First-principles data

Within r2SCAN+U, monoclinic Fe4O5 in No. 4 is found to have a K_0 of 166 GPa. Measurements on Fe4O5 (Cmcm) find a bulk modulus of 190 GPa (single-crystal and powder X-ray diffraction in neon).

Within GGA-PBEsol, TaNiB2 in Pnma is found to have a K_0 of 297 GPa.

rhombohedral Li2Ca2N in No. 166 was studied in r2SCAN+rVV10, where its K_0 equals 20 GPa.

cubic BaSrSn in No. 216 was studied in r²SCAN, where its K_0 equals 24 GPa.

Within r²SCAN, monoclinic GaSiPN4 in No. 9 is found to have a K_0 of 215 GPa.

cubic NaCu3O4 in No. 223 was studied in r²SCAN, where its K_0 equals 173 GPa.

Within r²SCAN, orthorhombic LiMn2Te3 in No. 44 is found to have a K_0 of 30 GPa.

Within r2SCAN+rVV10, orthorhombic Cu3VSeS3 in No. 31 is found to have a K_0 of 89 GPa.

β-Si3N4 in No. 176 was studied in r²SCAN, where its K_0 equals 255 GPa. Experimentally, Si3N4 (P63/m) has a bulk modulus of 225 GPa (β, ceramic, sintered with 2 wt% Al2O3 and 6 wt% Y2O3, over 99.5% dense).

η-Zr4Pd2O was studied in GGA-PBEsol, where its K_0 equals 163 GPa.

Within r²SCAN, tetragonal CsBa2Pd2Si15 in No. 82 is found to have a K_0 of 78 GPa.

tetragonal HfZr2TiN4 in No. 123 was studied in r²SCAN, where its K_0 equals 267 GPa.

Within r2SCAN+D4, Ti2Te in P4/nmm is found to have a K_0 of 46 GPa.

RbSnBi in I-42d was studied in r²SCAN, where its K_0 equals 13 GPa.

Within r²SCAN, ScMgB4 in P6/mmm is found to have a K_0 of 171 GPa.

Within r²SCAN, orthorhombic YSbSe3 in No. 62 is found to have a K_0 of 31 GPa.

Within r²SCAN, Sc3HfAs4 in Pm-3m is found to have a K_0 of 104 GPa.

monoclinic Ag2CdNiO4 in No. 13 was studied in r2SCAN+U, where its K_0 equals 131 GPa.

Within r²SCAN, AuAlTe2 in I-42d is found to have a K_0 of 56 GPa.

Within r2SCAN+rVV10, trigonal GaGe2SbTe6 in No. 163 is found to have a K_0 of 28 GPa.

Within r²SCAN, tetragonal Mg5Al16O3 in No. 139 is found to have a K_0 of 83 GPa.

Within r²SCAN, hexagonal MoRuP2 in No. 194 is found to have a K_0 of 228 GPa.

orthorhombic Y3Pd7Au2 in No. 65 was studied in r²SCAN, where its K_0 equals 137 GPa.

Within r²SCAN, tetragonal Be6SiO8 in No. 111 is found to have a K_0 of 195 GPa.

orthorhombic Be2Ge3O8 in No. 31 was studied in r²SCAN, where its K_0 equals 233 GPa.

cubic Na2WMoO6 in No. 225 was studied in r²SCAN, where its K_0 equals 220 GPa.

Within r2SCAN+rVV10, orthorhombic CsGaSb3As in No. 62 is found to have a K_0 of 28 GPa.

Within r2SCAN+U, BiNi2Au5O12 in Cm is found to have a K_0 of 49 GPa.

rhombohedral Cs4Zn7Ga3Sb13 in No. 161 was studied in r²SCAN, where its K_0 equals 41 GPa.

Within r²SCAN, tetragonal PaSn4 in No. 87 is found to have a K_0 of 67 GPa.

hexagonal V5Si3B in No. 193 was studied in r²SCAN, where its K_0 equals 218 GPa.

Within r²SCAN, hexagonal Zr6PtPb2 in No. 189 is found to have a K_0 of 115 GPa.